Calculated properties

When orthorhombic NiGe in Pnma (+3% biaxial strain in the (001) plane) is calculated with PBEsol, the mean atomic volume is 13 Å^3/atom. Experimentally, unstrained NiGe (Pnma) has a volume of 13.40 Å³/atom (diffraction).
We ran PBE on MgZnO2 in R3m and found that its mean atomic volume is 12 Å^3/atom.
When Si2GeSn in P3m1 ((0001) in-plane biaxial strain of -3%) is calculated with PBE, the mean atomic volume is 24 Å^3/atom.
When rhombohedral barium titanate is calculated with PBE, the mean atomic volume is 13 Å^3/atom. Experimentally, it has a volume of 12.84 Å³/atom (diffraction).
We ran PBEsol on SrCuSb in P6_3/mmc ((0001) in-plane biaxial strain of +2%) and found that its mean atomic volume is 26 Å^3/atom.
We ran SevenNet-0 (machine-learned potential) on Cs2AgScCl6 in P4/mmm and found that its mean atomic volume is 31 Å^3/atom.
When Hf3ZrO8 in Cmmm (under 2.5 GPa pressure) is calculated with r2SCAN, the mean atomic volume is 11 Å^3/atom.
When FePtNi2 in P-6m2 (uniaxially strained by -2.4% along [1-100]) is calculated with PBE, the mean atomic volume is 12 Å^3/atom.